With r²SCAN, we obtain for Hf2OsSi2 (P4/mbm) a volume of 16.2 Å³/atom. With r²SCAN, we obtain for ZrPdSi (Pnma) a volume of 16.4 Å³/atom. Calculations on NaCa3Pd4N4 (P4/mmm) with r2SCAN+rVV10 yield a volume of 16.0 Å³/atom. Calculations on RbGe3As3 (Pnma) with r2SCAN+rVV10 yield a volume of 26.1 Å³/atom. Calculations on ordered Zr0.5Ti0.5Se2 (P2/m) with r2SCAN+D4 yield a volume of 24.2 Å³/atom. Experimentally, it has a volume of 23.13 Å³/atom (diffraction). With PBEsol, we obtain for Ti7C (P3m1) a volume of 15.4 Å³/atom. With HSE06, we obtain for BaC4O4 (I4/mcm) a volume of 14.2 Å³/atom. Experimentally, it has a volume of 13.94 Å³/atom (diffraction). With r²SCAN, we obtain for ordered Ba0.25Sr0.75 (Pm-3m) a volume of 59.3 Å³/atom. Calculations on NaAg4Sb2 (R-3m) with r²SCAN yield a volume of 22.8 Å³/atom. Calculations on Na2VO2N (Cmc21) with r2SCAN+rVV10 yield a volume of 13.9 Å³/atom. With r²SCAN, we obtain for SrAl2O(BO3)2 (R32) a volume of 13.9 Å³/atom. When it is measured, the volume is 13.84 Å³/atom (diffraction). Calculations on Mg3Pd3SnSb2 (I-4m2) with r²SCAN yield a volume of 20.8 Å³/atom. Calculations on ordered Ga0.75Al0.25SnO4B (P-1) with r²SCAN yield a volume of 12.2 Å³/atom. With r2SCAN+rVV10, we obtain for Rb2Na2BaSb2 (R-3m) a volume of 37.0 Å³/atom. Calculations on ordered PbMg0.5Zn0.5Te2 (P3m1) with r2SCAN+rVV10 yield a volume of 33.3 Å³/atom. Calculations on PbNb2O6 (P-3) with r2SCAN+rVV10 yield a volume of 14.3 Å³/atom. Experiment gives PbNb2O6 (R3m) a volume of 13.62 Å³/atom (diffraction). With r²SCAN, we obtain for LaRh2Ga2 (P4/nmm) a volume of 18.8 Å³/atom. With r²SCAN, we obtain for low-temperature monoclinic BiPO4 a volume of 12.4 Å³/atom. When BiPO4 (P21/m) is measured, the volume is 13.44 Å³/atom (diffraction). With r²SCAN, we obtain for TlScO2 (R-3m) a volume of 14.6 Å³/atom. With rev-vdW-DF2, we obtain for PbIBr (P21/m) a volume of 39.0 Å³/atom. Calculations on BaPdN (P42/mmc) with r²SCAN yield a volume of 21.0 Å³/atom. With r²SCAN, we obtain for ordered Na0.5Li2.5As (P4/nmm) a volume of 15.4 Å³/atom. Calculations on NaLiNiF6 (P312) with r2SCAN+U yield a volume of 11.6 Å³/atom. With r2SCAN+D4, we obtain for SbOCl (Pnma) a volume of 24.4 Å³/atom. When SbOCl (P21/c) is measured, the volume is 22.66 Å³/atom (diffraction).